Simulation summary

crystal & symmetry & case & functional & remark & ω_max(Γ) [cm^-1] & experiment \\
\hline
MgCeSn & I4/mmm & - & PBEsol & without LO-TO splitting & 242 & - \\
AsLa2Te & R-3m & - & HSE06 & without LO-TO splitting & 174 & - \\
HgMg3Se3Te & P3m1 & - & HSE06 & without LO-TO splitting & 293 & - \\
Ag2S2SeSn & Cmc21 & - & PET-OMat-S (machine-learned potential) & without LO-TO splitting & 331 & - \\
AlCu2Si & Fm-3m & - & HSE06 & without LO-TO splitting & 220 & - \\
HfTi2MoN4 & P3m1 & - & MACE-MPA-0 (machine-learned potential) & without LO-TO splitting & 595 & - \\
MgRh2Si & Fm-3m & - & r2SCAN & without LO-TO splitting & 356 & - \\
HfO3Sr & R-3 & +1% (0001) biaxial strain & r2SCAN & without LO-TO splitting & 653 & - \\
WTi5 & C2/m & - & PET-OMat-S (machine-learned potential) & without LO-TO splitting & 235 & - \\
KO2Tl & R3m & - & r2SCAN & without LO-TO splitting & 431 & - \\
Ba2SrB2O6 & R-3m & - & PBEsol & without LO-TO splitting & 1210 & - \\
CGe4Sn3 & P3m1 & at p = 3 GPa & r2SCAN & without LO-TO splitting & 593 & - \\
Ag3F7Zr & Cm & - & LC-ωPBE & without LO-TO splitting & 548 & - \\
zinc-blende Si0.5Ge0.5 & F-43m & +2.25% uniaxial strain parallel to [110] & r2SCAN & without LO-TO splitting & 414 & Si0.5Ge0.5 (diamond-type random alloy, Fd-3m): highest zone-centre phonon 490 cm⁻¹ (film, 300 K, Raman scattering) \\
Al4As3In3P4 & R3m & at p = 1 GPa & PBEsol & without LO-TO splitting & 450 & - \\
CuMgP & P4/nmm & - & r2SCAN & without LO-TO splitting & 346 & - \\